Calculated properties

GW (G₀W₀@r2SCAN) gives orthorhombic Rb2GeAs2 (Ibam) a calculated largest energy gap near the Fermi level of 1.843 eV and a calculated ε(lowest unoccupied) − ε(highest occupied) of 1.843 eV.
HISS predicts that a Cd substitutional on Zn in ilmenite-type zinc metatitanate (R-3) (substituted fraction x = 1/8) has a calculated largest energy gap near the Fermi level of 5.644 eV and a calculated ε(lowest unoccupied) − ε(highest occupied) of 5.644 eV. In experiments on undoped ZnTiO3 (R-3), the band gap is 3.1 eV.
r2SCAN50 predicts that a Cd substitutional on Cu (site 2 of 2) in monoclinic KCu2NbSe4 (Pm) (substituted fraction x = 1/8) (remark: doubtful) has a calculated largest energy gap near the Fermi level of 3.592 eV.
M08-SO predicts that a neutral S interstitial in Pb6SSeTe4 (P1) (36-atom cell) has a calculated largest energy gap near the Fermi level of 2.772 eV and a calculated ε(lowest unoccupied) − ε(highest occupied) of 2.772 eV.
revTPSS predicts that Sc substituting for Ge in GeSe2 (I-42d) (1 in 10) has a calculated largest energy gap near the Fermi level of 1.625 eV and a calculated ε(lowest unoccupied) − ε(highest occupied) of 0.000 eV. When undoped GeSe2 (amorphous) is measured, the optical gap is 2.2 eV (optical absorption).
vdW-DF2 gives Ba2CoGe2O7 (P-421m) a calculated largest energy gap near the Fermi level of 0.996 eV and a calculated ε(lowest unoccupied) − ε(highest occupied) of 0.996 eV.
r2SCAN0 gives a neutral vacancy on the Zn sublattice (site 1 of 5) in monoclinic MgZn5SSe5 (Cm) (simulation box of 36 atoms) a calculated largest energy gap near the Fermi level of 2.370 eV and a maximum local spin moment of 0.365 Bohr magnetons.
OFR2 predicts that a neutral vacancy on the O sublattice (4-fold site) in trigonal BaZnS2O8 (P-3) (simulation box of 36 atoms) has a calculated largest energy gap near the Fermi level of 4.626 eV and a calculated ε(lowest unoccupied) − ε(highest occupied) of 4.626 eV.
HSE06 predicts that tetragonal Al2GeS (I-42d) has a calculated largest energy gap near the Fermi level of 1.822 eV and a calculated ε(lowest unoccupied) − ε(highest occupied) of 1.822 eV.
GGA-PBEsol gives triclinic ReSi5N8 (P1) (dopants on mutually distant sites) (remark: doubtful) a calculated largest energy gap near the Fermi level of 1.482 eV.
HSE06 gives a neutral Zn vacancy (site 4 of 5) in Cd3Zn5S5Se3 (Cm) (32-atom cell) (remark: doubtful: the moment doesn't fit the electron count, so bands are partly filled on this k-mesh) a calculated largest energy gap near the Fermi level of 1.990 eV, a calculated ε(lowest unoccupied) − ε(highest occupied) of 0.000 eV, a total spin magnetic moment of the cell of 1 Bohr magnetons and a maximum local spin moment of 0.247 Bohr magnetons.
r²SCAN predicts that a Ti substitutional on Sc (site 1 of 2) in rhombohedral ScGaO3 (R3) (substituted fraction x = 1/8) has a calculated largest energy gap near the Fermi level of 3.595 eV and a calculated ε(lowest unoccupied) − ε(highest occupied) of 0.936 eV.
HSE06 predicts that a neutral vacancy on the O sublattice (site 1 of 2) in orthorhombic K2AuAgO4 (Amm2) (simulation box of 32 atoms) has a calculated largest energy gap near the Fermi level of 1.973 eV and a calculated ε(lowest unoccupied) − ε(highest occupied) of 1.973 eV.
HSE06 predicts that Ni substituting for Cu in chalcopyrite CuInSe2 (I-42d) (25% Ni) has a calculated largest energy gap near the Fermi level of 0.584 eV, a calculated ε(lowest unoccupied) − ε(highest occupied) of 0.584 eV, a total spin magnetic moment of the cell of 1 Bohr magnetons and a maximum local spin moment of 0.954 Bohr magnetons. As measured, undoped CuInSe2 (chalcopyrite, I-42d) has a band gap of 1.01 eV (quoted experimental gap-composition relation).
HSE06 gives tetragonal Rb2NiBr4Cl2 (I4/mmm) a calculated largest energy gap near the Fermi level of 0.792 eV and a calculated ε(lowest unoccupied) − ε(highest occupied) of 0.792 eV.
HSE06 gives a Te substitutional on Br (site 1 of 2) in rhombohedral KTlPb2Br6 (R3) (substituted fraction x = 1/18) a calculated largest energy gap near the Fermi level of 1.825 eV, a calculated ε(lowest unoccupied) − ε(highest occupied) of 0.977 eV, a total spin magnetic moment of the cell of 1 Bohr magnetons and a maximum local spin moment of 0.540 Bohr magnetons.